First-principles data

Task: estimate the DFT-HSE06 result for BaAuCu2 (R-3m).
Answer: volume 24 Å³ per atom

Q: What does r²SCAN+D3(BJ) give for Ru2CuAl6 (#15)?
A: The volume is 16 Å³ per atom.

Q: What does DFT-PBEsol give for Sc6Mn3AlGa2C3 (#12) ([100] axis strained uniaxially by -1.6%)?
A: The volume is 15 Å³ per atom.

Task: estimate the DFT (LDA) result for wurtzite mercuric sulfide (#186).
Answer: volume 24 Å³ per atom
Experiment gives HgS (F-43m) a volume of 25.05 Å³/atom (diffraction).

Task: estimate the DFT-PBEsol result for ScAgMo2O8 (#164).
Answer: volume 15 Å³ per atom

Task: estimate the SevenNet-l3i5 (machine-learned potential) result for CoCu3Ni4 (#123).
Answer: volume 11 Å³ per atom

Q: What does rev-vdW-DF2 give for C2HgN2Te2 (#64)?
A: The volume is 24 Å³ per atom.

Task: estimate the DFT-PBEsol result for LiVTe2 (P-6m2).
Answer: volume 21 Å³ per atom

Q: What does DFT-HSE06 give for B2 CoGa (at p = 10 GPa)?
A: The volume is 11 Å³ per atom.
Experiment gives CoGa (Pm-3m) at ambient pressure a volume of 11.98 Å³/atom (diffraction).

Task: estimate the MACE-MPA-0 (machine-learned potential) result for Mn2SSe (#141) (remark: not the ground state).
Answer: volume 19 Å³ per atom

Q: What does r²SCAN+rVV10 give for ScGe2SbTe5 (#156) (biaxially strained by -1% in the (0001) plane)?
A: The volume is 29 Å³ per atom.

Task: estimate the DFT-HSE06 result for Na2SrMnP2O8 (#164).
Answer: volume 12 Å³ per atom

Q: What does HSE06+D3 give for C28H12F4N4O2S2 (#2) (at p = 3 GPa)?
A: The volume is 10 Å³ per atom.
As measured, C28H12F4N4O2S2 (P-1) at ambient pressure has a volume of 11.58 Å³/atom (298 K, diffraction).

Q: What does DFT-PBEsol give for PdAl2 (#225) (at p = 16 GPa)?
A: The volume is 15 Å³ per atom.

Q: What does DFT-r2SCAN give for YPd2Al3 (#191)?
A: The volume is 17 Å³ per atom.

Task: estimate the DFT-PBEsol result for Zr2AgNi3In2 (#115) ([001] axis strained uniaxially by -1.5%).
Answer: volume 16 Å³ per atom